First-principles data

formula; symmetry; case; method; result; measured
Sn5O6; P21/c; -; r²SCAN+rVV10; phonon thermal conductivity κ_ph in the direction where it is highest, from the Boltzmann equation with r2SCAN at 300 K 6.38 W/m-K; -
CaMgAl; #63; -; DFT (r2SCAN); net spin moment 0.0 μB per atom; -
Zr2TiC3; #71; -; DFT (r2SCAN); "density 6.07 g/cm³; energy relative to the most stable decomposition products 70 meV/atom; atomization energy per atom 7.41 eV per atom; density of states at the Fermi energy 0.13 per eV per atom"; -
Cu2InAlSe4; #82; -; Boltzmann equation in r²SCAN+rVV10; "relative coherence contribution to the lattice thermal conductivity at 300 K (BTE, r2SCAN) 1.94 %; anisotropy factor κ_lat(max)/κ_lat(min) at T = 300 K from the BTE with the r2SCAN meta-GGA 1.02; lattice thermal conductivity along the least conductive direction at 300 K (BTE, r2SCAN) 5.41 W/m-K; r2SCAN+vdW average phonon linewidth-to-frequency ratio at 300 K 2.1 %; isotropic average of the lattice thermal conductivity tensor at 300 K (Boltzmann transport, r2SCAN meta-GGA) 5.44 W/m-K"; -
Mg2(BO3)F; #62; -; DFT (PBEsol); E_form -2.9 eV per atom; -
KInTe2; #140; (1 1 0) facet; r²SCAN+rVV10; surface energy γ 0.3 J m-2; -
Tb7NiI12; #148; -; DFT (r2SCAN); "density 6.01 g/cm³; energy relative to the most stable decomposition products 2 meV/atom"; -
Ca3Nb2O8; #166; -; r²SCANh; E_form -3.1 eV per atom; -
Ni5ZnAl2; Pbam; -; r²SCAN+rVV10; "shear elastic modulus 93 GPa; modulus of elasticity in tension 241 GPa"; -
cuprite red copper oxide; -; -; DFT (r2SCAN); "lattice thermal conductivity κ_a at 300 K from r2SCAN BTE calculations 3.86 W/m-K; b-axis lattice thermal conductivity at 300 K from the Boltzmann transport equation with r2SCAN 3.86 W/m-K; lattice contribution to the c-axis thermal conductivity at 300 K from Boltzmann transport theory at the r2SCAN level 3.86 W/m-K; thermal-conductivity-weighted median phonon mean free path at 300 K from r2SCAN BTE calculations 6.3 nm; directionally averaged lattice thermal conductivity κ_l at 300 K for a monoisotopic composition (Peierls–Boltzmann equation, r2SCAN) 3.91 W/m-K; proportion of heat-carrying phonon scattering due to four-phonon interactions in an r2SCAN BTE calculation at 300 K 27.0 %"; thermal conductivity 5 W/(m K) (300 K), thermal conductivity 5.58 W/(m K) (cuprite, 299 K)
L12 Ni3Ge; -; -; DFT (r2SCAN); volume per atom 11 Å^3/atom; -
RbCu2TaS4; #40; -; DFT (r2SCAN); "phonon thermal conductivity κ_ph in the direction where it is highest, from the Boltzmann equation with r2SCAN at 300 K 1.30 W/m-K; directionally averaged lattice thermal conductivity κ_l at 300 K for a monoisotopic composition (Peierls–Boltzmann equation, r2SCAN) 0.73 W/m-K; proportion of heat-carrying phonon scattering due to four-phonon interactions in an r2SCAN BTE calculation at 300 K 27.2 %; thermal-conductivity-weighted median phonon mean free path at 300 K from r2SCAN BTE calculations 14.5 nm; lattice thermal conductivity κ_a at 300 K from r2SCAN BTE calculations 0.60 W/m-K; b-axis lattice thermal conductivity at 300 K from the Boltzmann transport equation with r2SCAN 0.27 W/m-K"; -
Cu2InGaSe4; #82; -; DFT (r2SCAN); calculated bandgap energy 0.3 eV; -
CdInSbTe; #29; temperature: 600, bands: hse06, carriers: holes, doping: 19; r²SCAN's bands fitted to HSE06's (with spin-orbit coupling); E_g of the adopted band structure in HSE06 with spin-orbit interaction 0.75 eV; -
hexagonal gadolinium trihydroxide; -; -; DFT (r2SCAN); volume per atom 9 Å^3/atom; volume 9.00 Å³/atom (diffraction)
PrRe4Si2; #65; (0 1 0) facet; DFT (PBEsol); surface energy γ 1.7 J m-2; -
Mg3NF3; #221; (3 1 0) facet; DFT (r2SCAN); surface energy γ 1.2 J m-2; -
FeSi-type TcSi; -; -; Meep, on r²SCAN; "wire-grid polarizer extinction ratio at 365 nm 35.6 dB; WGP transmission T (λ = 365 nm) 64 %"; -
Hf2CS MAX phase; P63/mmc; -; Eliashberg theory (on r²SCAN's linear response, with PBEsol's spin-orbit correction); "Sommerfeld constant from r2SCAN with any spin-orbit coupling correction included 1.55 mJ/(mol K²); anisotropic Eliashberg T_c (r2SCAN, with any spin-orbit correction) 0.0 K; EPC constant λ (r2SCAN, SOC-corrected where applicable) 0.16; isotropic Eliashberg T_c (r2SCAN, SOC-corrected where applicable) 0.0 K; λ⟨ω²⟩ 227 meV²; ω_log (r2SCAN, with any SOC correction) 25.2 meV"; -
Sr2SnBi2; #71; (1 1 2) facet; r²SCAN+rVV10; surface energy γ 0.6 J m-2; -
Fe5AlSi4; #123; -; DFT (r2SCAN); "E_p,mid/E_p,max of the three principal plasma energies 1; flat-surface solar absorptance 54 %; T_vis (daylight, 10 nm thick film) 24.5 %; −ε′/ε″ (555 nm) 0.00; R(555 nm) 48 %; difference in reflectivity between polarization directions at a wavelength of 555 nm 1 points"; -
Bi2W3O12; #14; gap: HSE06, wavelength: 589, thickness: 500; r²SCAN with independent particles and HSE06's gap, at long wavelengths; "independent-particle refractive index in the long-wavelength limit 2.172; long-wavelength birefringence in the independent-particle approximation 0.063"; -
TaV2C; #63; -; DFT (r2SCAN); room-temperature resistivity 14 μΩ·cm; -
dizinc stannate (Zn2SnO4); #62; -; DFT (r2SCAN); phonon thermal conductivity κ_ph in the direction where it is highest, from the Boltzmann equation with r2SCAN at 300 K 7.56 W/m-K; -